Computed values

| Crystal | Space group | Case | measured | Theory | Result |
|---|---|---|---|---|---|
| Ti₃NbC₂ | Imm2 | - | - | r²SCAN | a 6.105 Å; unit-cell parameter b 6.129 Å; cell parameter along the c axis 8.659 Å |
| Sn2S2SeTe | Cm | - | - | rVV10 | a 25.36 Å; unit-cell parameter b 3.889 Å; cell parameter along the c axis 6.794 Å; theoretical density 5.221 g/cm^3; mean distance to the closest neighbouring atom 2.739 Å; lattice parameter β (conventional cell) 105.3 deg |
| RbLi₂H₃ | P3̄m1 | Mg substituting for Li (MgLi), 1 in 8 | - | r²SCAN | a 3.282 Å; cell parameter along the c axis 8.576 Å; average of the 6 shortest interatomic distances from the doping site 2.061 Å |
| CoNiAl₃ | R3m | Zn substituting for Ni (ZnNi), 14.3% Zn | - | GGA-PBEsol | a 2.749 Å; cell parameter along the c axis 30.83 Å; average of the 12 shortest interatomic distances from the doping site 2.697 Å; atomic volume change ΔΩ/Ω_0 1.335 % |
| delta-Pd₂Al₃ | - | - | a = 4.227, c = 5.167 Å | GGA-PBEsol | a 4.200 Å; cell parameter along the c axis 5.165 Å |
| dinickel boride | I4/mcm | Co substituting for Ni (CoNi), 25% Co | - | GGA-PBEsol | a 4.921 Å; cell parameter along the c axis 4.185 Å; average of the 15 shortest interatomic distances from the doping site 2.437 Å; atomic volume change ΔΩ/Ω_0 -0.549 % |
| Ag₂BrI | C2/m | - | - | GGA-PBE | a 14.10 Å; unit-cell parameter b 4.278 Å; cell parameter along the c axis 11.92 Å; theoretical density 6.457 g/cm^3; mean distance to the closest neighbouring atom 2.896 Å; lattice parameter β (conventional cell) 114.9 deg |
| Zn₂SnSiO₆ | R3 | - | - | GGA-PBE | a 5.135 Å; cell parameter along the c axis 13.95 Å |
| PtPdSi₂ | Pmc2₁ | under +2.4% of biaxial strain in the (010) plane (on the ordered crystal's own axes) | - | GGA-PBE | a 3.642 Å; unit-cell parameter b 5.944 Å; cell parameter along the c axis 5.759 Å |
| Mo₂S₃Se | P6̄m2 | Sb substituting for Se (SbSe), 1 in 6 | - | rev-vdW-DF2 | a 3.193 Å; cell parameter along the c axis 25.31 Å; average of the 3 shortest interatomic distances from the doping site 2.802 Å; atomic volume change ΔΩ/Ω_0 0.845 % |
| LiScS2 | R-3m | Sb substituting for S, 1 in 14 | - | GGA-PBE | a 3.742 Å; cell parameter along the c axis 18.31 Å; average of the 6 shortest interatomic distances from the doping site 2.848 Å; atomic volume change ΔΩ/Ω_0 2.850 % |
| LiP₅ | Pna2₁ | - | a = 10.439, b = 6.584, c = 6.545 Å (diffraction, on the paper's own axes) | GGA-PBE | a 10.52 Å; unit-cell parameter b 6.701 Å; cell parameter along the c axis 6.624 Å; theoretical density 2.301 g/cm^3; mean distance to the closest neighbouring atom 2.267 Å; minimum interatomic distance 2.195 Å |
| manganese aluminium boride MAB phase | Cmmm | Fe substituting for Mn (FeMn), 1 in 10 | - | GGA-PBEsol | a 2.872 Å; unit-cell parameter b 10.99 Å; cell parameter along the c axis 2.804 Å; average of the 6 shortest interatomic distances from the doping site 2.117 Å; atomic volume change ΔΩ/Ω_0 0.311 % |
| GeSiO4 | P-421m | N substituting for O (next to 2 Ge and 1 Si), 3.12% N | - | GGA-PBEsol | a 4.309 Å; cell parameter along the c axis 5.592 Å; average of the 3 shortest interatomic distances from the doping site 1.864 Å; atomic volume change ΔΩ/Ω_0 0.413 % |
| BaSrCd₄P₄ | P1̄ | Ge substituting for P (GeP) (site 1 of 2), 1 in 12 | - | r²SCAN | a 4.407 Å; unit-cell parameter b 7.604 Å; cell parameter along the c axis 8.682 Å; average of the 4 shortest interatomic distances from the doping site 2.704 Å; atomic volume change ΔΩ/Ω_0 0.726 % |
| chromous fluoride | P2₁/c | O substituting for F (OF), under -1.2% of biaxial strain in the (100) plane, 6.25% O | - | GGA-PBEsol | a 3.451 Å; unit-cell parameter b 4.615 Å; cell parameter along the c axis 5.445 Å; average of the 2 shortest interatomic distances from the doping site 1.932 Å; atomic volume change ΔΩ/Ω_0 -4.264 % |